First-principles data

According to MACE-MPA-0 (machine-learned potential), FePd₃ (R3̄m) has a volume of 15 Å³/atom.
According to r2SCAN+D3(BJ)-ATM+SOC, Cu3Au-type HfPt₃ (-2.25% biaxial strain in the (001) plane) has a volume of 16 Å³/atom. As measured, unstrained HfPt3 (P63/mmc) has a volume of 15.83 Å³/atom (diffraction).
At the DFT-HSE06 level, TaZrCrMo3 (R3m) shows a volume of 17 Å³/atom.
According to DFT-PBEsol, B2 quicklime has a volume of 12 Å³/atom. In the lab, CaO (Fm-3m) shows a volume of 13.92 Å³/atom (298 K, diffraction).
At the MACE-MPA-0+D3(BJ) (machine-learned potential) level, scheelite-type yttrium orthovanadate (-2% biaxial strain in the (100) plane) shows a volume of 12 Å³/atom. Measurements on unstrained YVO4 (I41/amd) find a volume of 13.28 Å³/atom (diffraction).
At the SCAN level, Ni₂CuIn (P4/mmm) shows a volume of 13 Å³/atom.
According to r2SCAN+rVV10, ZrCuGe2 (P4/nmm) has a volume of 16 Å³/atom.
According to DFT-HSE06, InGaN2 (Cm) has a volume of 13 Å³/atom.
According to DFT-PBEsol, Ga₃Al₂BN₆ (P3m1) has a volume of 10 Å³/atom.
According to AM05, Mn2AuGe (P4/mmm) has a volume of 14 Å³/atom.
At the MACE-MPA-0 (machine-learned potential) level, ordered InSe₀.₅S₀.₅ (R3m) shows a volume of 26 Å³/atom.
According to rVV10, L12 Pt3Ag (Pm-3m) (+0.8% uniaxial strain along [001]) has a volume of 16 Å³/atom. In experiments on unstrained Pt3Ag (Pm-3m), the volume is 14.83 Å³/atom (diffraction).